## InGaPAs (R3m)
LDA results
Debye temperature (elastic): 316.7 K

## β-cristobalite-type germania (I-42d)
PBEsol results
volume: 16 Å³/atom
lab value: GeO2 (P42/mnm): volume = 9.26 Å³/atom (diffraction)